First-principles data

B5N2P3 (Imm2) (ε_biax = +1% in the (010) plane) was studied in GGA-PBE, where its calculated minimum direct energy gap equals 0.792 eV.
Within r²SCAN, Rb2CaH4 (I4/mmm) (ε_biax = -3% in the (110) plane) is found to have a directional harmonic mean hole mass ⟨1/m_h*⟩⁻¹ of 1.521 m_0, a strain energy per atom of 5.838 meV per atom and a mean in-plane normal stress in the tension-positive convention of -1.451 GPa.
Within r²SCAN, TlVO2 (P212121) is found to have a magnetization M of 0.50 μ_B/atom.
YSc2InN4 (R3m) (ε_biax = +1.5% in the (0001) plane) was studied in GGA-PBE, where its unit-cell edge length a equals 3.366 Å, its cell parameter along the c axis equals 31.76 Å, its density equals 5.589 g/cm3, its mean nearest-neighbour distance equals 2.329 Å, its minimum first-shell distance around N equals 2.281 Å and its distance from nitrogen to the furthest atom in its first coordination sphere equals 2.400 Å.
InGa3Te2Se2 (P3m1) was studied in PBE+D3(BJ), where its lowest optical phonon frequency at Γ (imaginary shown as negative) equals 21.33 cm⁻¹.
Within r²SCAN, LuYO3 (P3m1) (remark: doubtful: it includes the strain energy of another functional's geometry) is found to have an enthalpy of formation of -3.80 eV per atom.
Within WC, RuFe5Pt2 (Cmmm) (+2.25% shear strain between [100] and [010]) is found to have a density of states N(E) averaged over approximately E_F ± 0.2 eV of 1.392 states/eV per atom, a DOS spin polarization near E_F of -0.98 % and a maximum site-projected spin moment of 2.706 μ_B.
LaLu2SbO6 (R32) was studied in GGA-PBE, where its V/N equals 14.6 Å³/atom.
ordered W0.5Mo0.5Se0.25Te1.75 (P3m1) (biaxially strained by -3% in the (0001) plane, cell otherwise fixed) was studied in rev-vdW-DF2, where its calculated minimum direct energy gap equals 0.829 eV.
SrY2CoO5 (Immm) (AFM stacking of FM (001) layers) was studied in HSE, where its maximum site-projected spin moment equals 2.439 μ_B.
C (Fd-3m) (ε_biax = +0.75% in the (111) plane) was studied in GW (G0W0@PBE), where its calculated minimum direct energy gap equals 7.182 eV. In experiments on unstrained C (diamond, Fd-3m), the smallest direct gap is 7.4 eV (298 K).
Within GGA-PBE, Mn2NF (R-3m) (remark: not the ground state) is found to have a unit-cell edge length a of 3.095 Å, a cell parameter along the c axis of 15.42 Å, a density of 5.567 g/cm3 and a mean nearest-neighbour distance of 2.111 Å.
BaAuInAs2 (P3m1) (uniaxially strained by +3% along [0001], zero transverse strain) was studied in MACE-MPA-0 (machine-learned potential), where its strain energy per atom equals 3.852 meV per atom and its uniaxial normal stress (compression negative) equals 1.413 GPa.
Within PET-MAD-S 1.6 (machine-learned potential), GaAl2N3 (Pm) is found to have a V/N of 10.8 Å³/atom.
Pd2Pt3 (I4/mmm) (keeping the Pd2Ni3 lattice) was studied in GGA-PBE, where its mean nearest-neighbour distance equals 2.585 Å and its ⟨d_NN⟩ (Pt site, 12-fold coordination) equals 2.636 Å.
Cd4HgSe5 (Imm2) was studied in Stillinger-Weber (force field), where its V/N equals 27.8 Å³/atom.
Within r²SCAN, Ti2CuAl (P4/mmm) is found to have a density of states N(E) averaged over approximately E_F ± 0.2 eV of 0.931 states/eV per atom.
Within GGA-PBE, ordered Cd0.5Zn0.5S0.75Se0.25 (P3m1) (ε_biax = +1.5% in the (0001) plane) is found to have a calculated minimum direct energy gap of 0.913 eV.
Within GGA-PBE, a sheet of NbSSe (remark: without LO-TO splitting) is found to have a highest-frequency Γ mode without LO–TO splitting of 356 cm⁻¹.
ordered CoGa0.5Al0.5 (P4/mmm) (uniaxially strained by +1% along [110]) was studied in GGA-PBEsol, where its V/N equals 11.4 Å³/atom.
Within PBE+D3(BJ), orthorhombic SrSnO3 (Pnma) (remark: doubtful: it includes the strain energy of another functional's geometry) is found to have an enthalpy of formation of -2.24 eV per atom.
PtSeTe (P3m1) was studied in PBE+D3(BJ), where its V/N equals 21.7 Å³/atom.
Within AM05, Pb3Hg3S3TeSe2 (P31m) is found to have a V/N of 31.8 Å³/atom.
Mn2Ir2O7 (Fd-3m) was studied in r²SCAN, where its maximum site-projected spin moment equals 4.370 μ_B.
Within GGA-PBE, Ga5AlN6 (P31m) (biaxially strained by +1.5% in the (0001) plane, cell otherwise fixed) (remark: without LO-TO splitting) is found to have a highest-frequency Γ mode without LO–TO splitting of 650 cm⁻¹.
Within HSE, Cd2GeSiO6 (R3) is found to have a calculated bandgap energy of 3.81 eV.
Within HSE06@PBE, ordered Ga0.25Al0.75N (P-4m2) (biaxially strained by -3.6% in the (110) plane, cell otherwise fixed) is found to have a calculated bandgap energy of 4.46 eV. Experiment gives Ga0.25Al0.75N (alloy, P63mc) a band gap of 5.2 eV (film, doped, 295 K, photoluminescence).
Sn2PbSi (R3m) was studied in r²SCAN, where its V/N equals 32.7 Å³/atom.
hexagonal Rb3Sb (P63/mmc) was studied in GLLB-SC (remark: doubtful), where its directional harmonic mean hole mass ⟨1/m_h*⟩⁻¹ equals 1.726 m_0.
HfTe2 (P-3m1) was studied in PBE+D3(BJ), where its density equals 8.411 g/cm3, its mean nearest-neighbour distance equals 2.870 Å, its unit-cell edge length a equals 3.882 Å, its cell parameter along the c axis equals 6.560 Å and its ⟨d_NN⟩ (Te site, 3-fold coordination) equals 2.870 Å. Experimentally, it has a = 3.95, c = 6.69 Å (1T).
ordered Hf0.5Zr0.5Ge0.5Si0.5O4 (P-1) was studied in r²SCAN, where its electron band mass equals 0.45 m_0.
Within SevenNet-l3i5+D3(BJ) (machine-learned potential), alpha-quartz SiO2 (P3221) (-2.4% uniaxial strain along [0001]) is found to have a V/N of 12.4 Å³/atom. Measurements on unstrained SiO2 (P3221) find a volume of 12.57 Å³/atom (diffraction).